Simulation summary

ZnSiN2 [R3m], on the lattice of ZnGeN2 by DFT (PBEsol) (remark: without LO-TO splitting) -> highest Γ-point phonon frequency 926 cm-1
Ba2ZrTiO6 [Fm-3m], at 20 GPa by GW (G0W0@PBE) -> calculated energy gap 4.04 eV; vs experiment: Ba2ZrTiO6 (alloy, Pm-3m) at ambient pressure: band gap = 3.3 eV (diffuse reflectance)